crystal  space group  system  theory  remark  result  lab value
orthorhombic WMoN2  #44  -2.4% uniaxial strain parallel to [010]  GGA-PBE  -  D(E) averaged from about 0.4 eV below to about 0.4 eV above E_F 0.541 states/eV per atom; elastic strain energy 10.72 meV atom⁻¹; σ (uniaxial, tension positive) -14.05 GPa  -
orthorhombic TaNbMo2S8  #44  (010)-plane biaxial strain: +2%  PBE+D3(BJ)  doubtful  D(E) averaged from about 0.4 eV below to about 0.4 eV above E_F 0.350 states/eV per atom  -
hexagonal Ru7Si4  #187  -  GGA-PBE  -  D(E) averaged from about 0.4 eV below to about 0.4 eV above E_F 0.987 states/eV per atom  -
Sb4AlGaN3P3  P3m1  on the lattice of In4AlGaN3P3  DFT-LDA  -  D(E) averaged from about 0.4 eV below to about 0.4 eV above E_F 0.305 states/eV per atom  -
hexagonal Ta2Fe3Ga  #194  -  revTPSS  -  D(E) averaged from about 0.4 eV below to about 0.4 eV above E_F 0.771 states/eV per atom; spin polarisation of the electronic states near the Fermi level 24.19 %; maximum site-projected spin moment 1.688 μB  -
monoclinic Co5Pt3Pd2  #10  spin-restricted  GGA-PBE  -  D(E) averaged from about 0.4 eV below to about 0.4 eV above E_F 2.148 states/eV per atom  -
AlB2As3  P-6m2  -  r2SCAN+D3(BJ)  -  D(E) averaged from about 0.4 eV below to about 0.4 eV above E_F 0.249 states/eV per atom  -
daubréelite (iron thiochromite)  -  at p = 2 GPa  vdW-DF-cx  -  D(E) averaged from about 0.4 eV below to about 0.4 eV above E_F 0.493 states/eV per atom; spin polarisation of the electronic states near the Fermi level 84.81 %; maximum site-projected spin moment 2.999 μB  FeCr2S4 (Fd-3m): ordered moment = 3.69 μB (for Fe, at 4 K, by neutron diffraction, on a powder)